First-principles data

* WRe2Al [Fm-3m]: r2SCAN meta-GGA volume 14.7 Å³/atom
* alpha-magnesium antimonide: r2SCAN meta-GGA volume 26.2 Å³/atom [measured: volume = 26.18 Å³/atom (diffraction)]
* Ag2MgGeTe4 [Pc]: r2SCAN+rVV10 lattice thermal conductivity in its best direction at 300 K by the Boltzmann equation in r2SCAN 0.72 W/(m K)
* Zr₃Y₄O₁₂ [#2]: r2SCAN for the defects, against the other code's G0W0 band edges p-type doping limit above G0W0's valence-band top 2.24 eV, n-type doping limit below G0W0's conduction-band bottom 1.11 eV
* MnLiF₃ [#161]: r2SCAN+U density 3.60 g/cm³, energy above competing phases 18 meV/atom
* L12 Pt₃Hf (221) [#221]: r2SCAN meta-GGA surface energy 2.23 J/m2
* VTi₂Ni₄Cu₇O₁₄ [#12]: r2SCAN meta-GGA density 5.71 g/cm³, energy above competing phases 22 meV/atom, cohesive energy 5.11 eV/atom
* ScAl2B6 [P6/mmm]: r2SCAN meta-GGA volume 8.9 Å³/atom
* IrReW₆ [#200]: r2SCAN meta-GGA density 19.68 g/cm³, energy above competing phases 93 meV/atom, cohesive energy 7.81 eV/atom, states at Fermi level 0.76 per eV per atom
* WCu₂O₄ [#148]: r2SCAN meta-GGA formation energy -1.42 eV/atom
* ZnAl2GeN4 [Pmn21], temperature: 300, mass of: Al, mass: 69.7: Boltzmann equation in the hybrid HSE06, with Al's mass set to 69.7 share of the lattice thermal conductivity that is tunnelling between modes at 300 K by the Boltzmann equation in HSE06, with one element's mass changed 0.23 %, share of the heat-carrying phonons' scattering that is by four-phonon collisions at 300 K by the Boltzmann equation in HSE06, with one element's mass changed 3.1 %, free path beyond which half of the heat is carried at 300 K by the Boltzmann equation in HSE06, with one element's mass changed 516.3 nm, lattice thermal conductivity along a at 300 K by the Boltzmann equation in HSE06, with one element's mass changed 91.65 W/(m K), lattice thermal conductivity along b at 300 K by the Boltzmann equation in HSE06, with one element's mass changed 92.23 W/(m K), lattice thermal conductivity along c at 300 K by the Boltzmann equation in HSE06, with one element's mass changed 100.36 W/(m K)
* HfK₂O₃ [#26]: r2SCAN0 formation energy -2.64 eV/atom
* LuAsO₄ (lutetium arsenate) [#141], temperature: 300: Boltzmann equation in PET-MAD, on a structure that the potential relaxed and DFT didn't share of the lattice thermal conductivity that is tunnelling between modes at 300 K by the Boltzmann equation in a learned potential 2.92 %, share of the heat-carrying phonons' scattering that is by four-phonon collisions at 300 K by the Boltzmann equation in a learned potential 4.9 %, free path beyond which half of the heat is carried at 300 K by the Boltzmann equation in a learned potential 47.5 nm, lattice thermal conductivity along a at 300 K by the Boltzmann equation in a learned potential 8.19 W/(m K), lattice thermal conductivity along b at 300 K by the Boltzmann equation in a learned potential 8.19 W/(m K), lattice thermal conductivity along c at 300 K by the Boltzmann equation in a learned potential 12.17 W/(m K)
* Li2Cd3GeTe3SeS2 [P1]: r2SCAN+rVV10 volume 26.6 Å³/atom
* LiSiC₂ [#141]: r2SCAN meta-GGA formation energy 0.54 eV/atom
* VNiBe2 [Fm-3m], (210) surface: DFT (PBEsol) work function 4.50 eV